Calculated properties

Sr₂Hf₃O₈ (space group C2/m, no. 12) | HSE06 | mean atomic volume 15 Å³ per atom
Y₂MgGe₂ (space group P4/mbm, no. 127) | r2SCAN, harmonic | minimum optical phonon frequency at q = 0 (r2SCAN, imaginary given as negative) 102 cm-1 | r2SCAN frequency of the highest-lying Γ phonon before the LO-TO correction 247 cm-1 | minimum r2SCAN phonon frequency at cell-doubling zone-boundary points (negative if imaginary) 78 cm-1 | r²SCAN minimum phonon frequency (negative if imaginary, otherwise set to 0) 0 cm-1 | max. phonon freq. (r2SCAN) 255 cm-1 | mean vibrational frequency from the r²SCAN functional 162 cm-1
RbIn₂Sn₂ (space group I4/mmm, no. 139) | r2SCAN+rVV10 | calculated density 5.76 g/cc | formation energy with respect to competing phases -3 meV atom⁻¹ | cohesion energy 2.83 eV per atom | DOS at the Fermi level 0.21 per eV per atom
Ga2SiTe (space group I-42d), (211) surface | r2SCAN+rVV10 | surface energy 0.8 J m-2
NbNi₄ (space group I4/m, no. 87) | r2SCAN | CIELAB a* − b* 6.4
Mg₆Ag₅Tl (space group P4/mmm, no. 123) | r2SCAN | formation energy from the elements -0.2 eV per atom
Sc₅O₇ (space group C2/m, no. 12) | r2SCAN | B_0 193 GPa
Li3VO4 (space group Pmn21) | HSE06 | computed energy band gap 5.9 eV; vs experimental value: optical gap = 3.87 eV (single crystal, UV-visible transmission edge)
HfTi₂N₄ (space group Cmcm, no. 63), gap: HSE06 | r2SCAN, with independent particles | absorber thickness for OD = 3 at λ = 193 nm 56 nm | 193 nm refractive index (RI) of the film 2.49 | extinction coefficient κ of the film at a wavelength of 193 nm 1.85
orthorhombic CaTiO₃, gap: HSE06, wavelength: 589, thickness: 500 | r2SCAN with independent particles and HSE06's gap, where absorption reaches 1 per μm | threshold energy hν for an absorption coefficient of 1 per micron 3.99 eV
YNbNi₂Sn₂ (space group R3m, no. 160) | AMSET without the carriers' screening of phonons (r2SCAN's bands fitted to HSE06's, with spin-orbit coupling) | μ_h (AMSET, 600 K) 29 cm²/Vs | (S²σ)_max for hole doping (AMSET, T = 600 K) 50.7 μW/(cm K²) | thermoelectric power from AMSET for 10¹⁹ holes/cm³ at 600 K 463 μV/K | peak p-type ZT at 600 K with an assumed lattice thermal conductivity 1.33 | AMSET hole mobility along the second-best axis at 600 K 42 cm²/Vs | hole POP scattering rate at 600 K (undoped crystal) 40.0 per ps
SbAsSe₃ (space group Pnma, no. 62) | HSE06+D3 | computed direct gap E_g^dir 0.91 eV | calculated density 5.97 g/cc | formation energy with respect to competing phases 10 meV atom⁻¹